DFT results

- LaSn (Cmcm, No. 63): r2SCAN+SOC DOS within ~0.2 eV of E_F 0.746 states/eV per atom, mean Fermi velocity ⟨v_F⟩ 3.333 10⁵ m/s
- CsICl6 (R-3m), (11-20) surface, 20.0 Å film: HSE computed min. direct gap 3.095 eV
- rock-salt OZn (Fm-3m, No. 225), (110) slab, 4.5 Å thick film: GGA-PBEsol surface formation energy 1.77 J m⁻²
- cubic Gd₂O₃, phosphorus substituting for oxygen, 1 out of 24: HSE (remark: doubtful) computed width of the largest electronic gap close to E_F 1.803 eV [lab value: undoped Gd2O3 (Ia-3): band gap 5.3 eV (approximate)]
- SbSe2 (C2/m), sheet, 1 layer: DFT-LDA VBM depth below vacuum 5.26 eV
- F₄Tl₂Zn (I4/mmm, No. 139), (001) slab, 6.9 Å thick film: r²SCAN conduction band minimum below the vacuum level 1.88 eV
- LiNbO3-type O₃TiZn (R3c, No. 161): r²SCAN length of lattice vector a 5.093 Å, unit-cell parameter c 13.75 Å [lab value: a = 5.095, c = 13.718 Å (LiNbO3 type)]
- B₄HfTi₂ (Immm, No. 71): GGA-PBEsol DOS within ~0.4 eV of E_F 0.370 states/eV per atom
- NiAs-type STi: r²SCAN average volume per atom 14.8 Å3/atom [lab value: volume 15.18 Å³/atom (diffraction)]
- As₄Rh₆Sr (P-6m2, No. 187), germanium substituting for arsenic (9-fold site), 1 out of 12: GGA-PBEsol ΔE_sub -0.37 eV
- Al₂As₂GaP (C2/m, No. 12): MS0 computed band-gap energy 0.00 eV
- Ga₃Ru₈SiV₄ (Pmmm, No. 47): PBEsol+DMFT maximum long-time d-shell magnetic moment in the paramagnetic phase 0.219 μ_B, maximum instantaneous local moment of a d shell 1.796 μ_B, quasiparticle mass renormalisation 1.248
- β-W-type InNb₃, manganese substituting for niobium, 1 out of 24: HSE DOS within ~0.4 eV of E_F 0.841 states/eV per atom, spin polarization P close to the Fermi level -2.94 %, total magnetic moment per cell 5.044 μ_B, largest local magnetic moment (spin contribution) 4.314 μ_B
- Al₉Mo₂Ni (P1, No. 1), neutral antisite molybdenum on the aluminum sublattice (site 5 of 5), 36-atom cell, chemical potentials of the pure elements: PET-OMAD-S (machine-learned potential) formation energy E_f 0.90 eV
- AsBr₆KLi₂ (R-3, No. 148), (11-20) slab, 6.7 Å thick film: GGA-PBEsol conduction band minimum below the vacuum level 4.01 eV
- GeMgO₃ (P2₁/m, No. 11), atomically thin sheet, 2L: HSE06+D3 energy of cleavage 0.37 J m⁻²
- MgAl2O4 spinel (Fd-3m), Cu substituting for Al, 1 in 16: mBJ total magnetic moment per cell 2 μ_B, largest local magnetic moment (spin contribution) 1.069 μ_B
- Co₂EuP₂ (I4/mmm, No. 139): HSE (remark: doubtful: it includes the strain energy of another functional's geometry) enthalpy of formation -0.73 eV/atom
- InN₃ScY (P4/nmm, No. 129), neutral yttrium vacancy, 48-atom cell, chemical potentials of the pure elements: r2SCAN+D3(BJ)-ATM formation energy E_f 9.72 eV
- AgAlBaGe₂ (I-4m2, No. 119), neutral antisite aluminum on the silver sublattice, 25-atom simulation cell: MGGAC DOS within ~0.4 eV of E_F 0.307 states/eV per atom
- F₆HfLi₂ (P-31m, No. 162): DD-PBE0 computed width of the largest electronic gap close to E_F 13.07 eV, computed HOMO-LUMO gap 13.07 eV
- AlCTa₂ MAX phase (P6₃/mmc, No. 194), rhenium substituting for aluminum, 1 out of 8: HSE DOS within ~0.4 eV of E_F 0.316 states/eV per atom
- Ag₂Ga₃RhY₃ (P-62m, No. 189): rVV10 DOS within ~0.4 eV of E_F 0.776 states/eV per atom
- HfCo6Si6 (P6/mmm): r2SCAN+rVV10 enthalpy of formation -0.48 eV/atom
- PbSr₂ (Pnma, No. 62), (001) slab, 5.0 Å thick film: HISS+SOC conduction band minimum below the vacuum level 2.36 eV
- C₆NbSc₃Ta₂, thin film exposing the (010) face, ~14 Å thick ({11-20} of the parent hexagonal lattice), outermost Sc replaced by Zr: HSE DOS within ~0.2 eV of E_F 0.192 states/eV per atom
- La₃O₄Te₄Y (C2, No. 5): r²SCAN DOS within ~0.4 eV of E_F 0.177 states/eV per atom, E_mix (ref. LaTeO and YTeO, both Cmce) 5.366 meV per atom
- Au₂Cu₄Pt₃ (C2/m, No. 12), (100) slab, 16.0 Å thick film: BEEF-vdW (remark: doubtful: it includes the strain energy of another functional's geometry) surface formation energy 1.45 J m⁻²
- SrPd2In (P63/mmc), (10-10) surface, 4.0 Å film: HISS work function Φ 2.87 eV
- NbPd₆Zn (P4/mmm, No. 123), neutral antisite niobium on the zinc sublattice, 32-atom cell, chemical potentials of the pure elements: r²SCAN formation energy E_f 0.07 eV
- In₂PtY₆ (P-62m, No. 189): GGA-PBEsol DOS within ~0.4 eV of E_F 1.343 states/eV per atom
- YMn2Ge2 (I4/mmm), (100) surface, 7.8 Å film: r²SCAN magnetic moment per atom 1.46 Bohr magnetons per atom